Calculated properties

Within HSE06 hybrid DFT, spinel zinc iron oxide (Fd-3m, cubic) is found to have a bulk modulus B0 of 186 GPa. Experiment gives it a bulk modulus of 182.4 GPa (from ultrasonic elastic constants of Li et al.).